formula  space group  case  method  work function φ [eV]  experiment
Rh5CrMg2B2(100)  P4/mbm, #127  outermost layer Mg, subsurface Rh  r²SCAN  4.13  -
Ta3S5  P1  (21-2) surface, ending in 3 Ta (out of 5 Ta) over TaS5  r²SCAN  5.03  -
Al3ZnCa2(001)  Cm, #8  outermost layer Ca, subsurface Zn  r²SCAN  2.63  -
orthorhombic Y3Ge5(101)  -  outermost layer 2 Ge, subsurface Y  r²SCAN  3.76  -
Ba7TeSe5(010)  Cmcm, #63  outermost layer 2 Ba, subsurface 2 Se  r2SCAN+rVV10  3.57  -
LaScRh2Ga2  P-3m1  (01-12) surface, ending in Rh over Ga  r²SCAN  2.93  -
Ir2B3(0001)  P63/mmc, #194  outermost layer a half layer of B, subsurface Ir  r²SCAN  5.58  -
AuYSi(0001)  P63/mmc, #194  outermost layer a half layer of Y, subsurface AuSi  r²SCAN  2.03  -
Hf2Hg  I4/mmm  (101) surface, ending in half a plane of Hg over Hf  r²SCAN  3.91  -
ScLaSb(103)  I4/mmm, #139  outermost layer a half layer of Sc, subsurface Sb  r2SCAN+rVV10  3.46  -
W6Fe6C  Fd-3m  (100) surface, ending in 2 Fe over 2 Fe and W  r²SCAN  4.25  -
Y4C5(100)  Pbam, #55  outermost layer Y, subsurface C  r²SCAN  3.39  -
MoW3(101)  Immm, #71  outermost layer Mo, subsurface W  r²SCAN  3.86  -
Heusler InCu2Y(111)  -  outermost layer Y, subsurface Cu  r²SCAN  2.61  -
NaVS2  R3m  (01-15) surface, ending in VS2 over Na  r²SCAN  4.54  -
NiAg2O2(110)  C2/m, #12  outermost layer O, subsurface Ag  r²SCAN  5.29  -
Ru3Hf2Sb2(10-11)  R3m, #160  outermost layer Sb, subsurface Ru, Hf, Ru, Sb and Ru  r²SCAN  4.35  -
Nb2RuB2  P4/mnc  (001) surface, ending in 4 Nb over Ru  r²SCAN  4.49  -
RuNiHf2Sb2(001)  I-42d, #122  outermost layer NiRu, subsurface Hf2Sb2  r²SCAN  3.61  -
cubic Laves phase LuAl2  Fd-3m  (100) surface, ending in 2 Al over Lu  r²SCAN  4.25  -
CuRhSiS4  Imma  (101) surface, ending in Si over Cu  r²SCAN  5.23  -
Hf3TiSb2  Immm  (011) surface, ending in half a plane of Sb over Ti  r²SCAN  3.99  -
Nb3Sb(110)  Pm-3n, #223  outermost layer a half layer of Sb, subsurface Nb  r²SCAN  4.31  -
GeSb4Te4(10-11)  P-3m1, #164  outermost layer Te, subsurface Sb and Te  r2SCAN+rVV10  4.48  -
Mn3Ru3ZnP4  P-6m2  (0001) surface, ending in Mn3P (out of Mn3ZnP) over Ru3P3  r²SCAN  3.81  -
Rh5Sc2P2(001)  P4/mmm, #123  outermost layer Sc, subsurface P  r²SCAN  2.77  -
B1 indium monoselenide(100)  -  outermost layer InSe, subsurface InSe  r²SCAN  4.19  InSe (R3m): work function = 4.5 eV ((001) face, XPS secondary-electron cutoff)
Hf5MgN6(10-1)  C2/m, #12  outermost layer Hf5MgN6, subsurface Hf5MgN6  r²SCAN  1.83  -
Ga4Ca(001)  I4/mmm, #139  outermost layer Ca, subsurface Ga  r²SCAN  2.60  -
PtRhNb2(112)  I4/mmm, #139  outermost layer PtRhNb2, subsurface PtRhNb2  r²SCAN  4.68  -
PtSbSe(111)  P213, #198  outermost layer Sb, subsurface 4 Pt  r²SCAN  4.74  -
Zn8Ca3(100)  Immm, #71  outermost layer Zn8Ca3, subsurface Zn8Ca3  r²SCAN  3.34  -